Crystal  Symmetry  Theory  Computed band gap [eV]  experiment
gamma-GaSe  R3m, no. 160  r2SCAN meta-GGA  1.29  band gap 2.0 eV